First-principles data

WC gives orthorhombic copper cobalt tin sulfide in Fmm2 a magnetic moment per atom of 0.0 μB/atom. r2SCAN predicts that colquiriite-type CrCaLiF6 (FM ordering) has a magnetic moment per atom of 0.3 μB/atom. LAK gives cubic SnLi2Mn in Fm-3m a magnetic moment per atom of 1.2 μB/atom. LDA gives a sheet of VHfS4 a magnetic moment per atom of 0.1 μB/atom. PBEsol gives Ti2VMn2Zn3 in Amm2 (+1% biaxial strain in the (001) plane) (remark: doubtful) a magnetic moment per atom of 0.4 μB/atom. PBE+U predicts that monoclinic CoLi2F5 in C2/c has a magnetic moment per atom of 0.0 μB/atom. LDA predicts that L10 FeNi in P4/mmm has a magnetic moment per atom of 1.6 μB/atom. When Fe0.5Ni0.5 (alloy, Fm-3m) is measured, the saturation moment per atom is 1.65 μB (magnetisation). r2SCAN+rVV10 gives ReMn5Pt2 in P4/mmm (+3% biaxial strain in the (001) plane) a magnetic moment per atom of 1.1 μB/atom. PBE gives NaEuZn2 in P4/mmm (at 1 GPa) a magnetic moment per atom of 0.0 μB/atom. PBE gives orthorhombic Ni2FeMn in Pmmm (ε_biax = -2% in the (100) plane) a magnetic moment per atom of 1.8 μB/atom. r2SCAN gives tetragonal Cr3YCa2O8 in P4/mmm a magnetic moment per atom of 0.0 μB/atom. SCAN predicts that CsFe2SiAs in I4mm (spins alternating (110) planes) has a magnetic moment per atom of 0.0 μB/atom. LDA predicts that rhombohedral Cr2Ti2ZrN5 in R3m has a magnetic moment per atom of 0.0 μB/atom. HSE06 predicts that Ba2FeNbO6 in P4/mmm (-3% biaxial strain in the (110) plane) (remark: not the ground state) has a magnetic moment per atom of 0.5 μB/atom. vdW-DF-C09 gives orthorhombic Pd4PtCo4Fe3 in Pmm2 (in the unit cell of Fe3Co4PtNi4) a magnetic moment per atom of 1.4 μB/atom. r2SCAN predicts that MnFeNi2P2 in Pmn21 has a magnetic moment per atom of 0.8 μB/atom. r2SCAN gives Ca2MnAlO5 in Ima2 a magnetic moment per atom of 0.4 μB/atom. PBE+U predicts that tetragonal Co5Fe4EuGe4 in I4/mcm has a magnetic moment per atom of 0.5 μB/atom. PBEsol gives trigonal Fe8WMoNb2 in P3m1 (remark: doubtful) a magnetic moment per atom of 0.2 μB/atom. PBEsol gives orthorhombic Fe7CoB4 in Cmm2 a magnetic moment per atom of 1.0 μB/atom. HSE06 gives orthorhombic TiPbCl6 in Pmma a magnetic moment per atom of 0.1 μB/atom. PBE predicts that monoclinic AlFe3Mo3Ge in Pm (ε_biax = +1.6% in the (010) plane) has a magnetic moment per atom of 0.8 μB/atom. AM05 predicts that rhombohedral CrY2CaO6 in R-3 (under biaxial strain of -3% in the (0001) plane, other dimensions fixed) has a magnetic moment per atom of 0.2 μB/atom. PBE predicts that orthorhombic MoIrO4 in Cmmm (10 GPa) (remark: not the ground state) has a magnetic moment per atom of 0.2 μB/atom.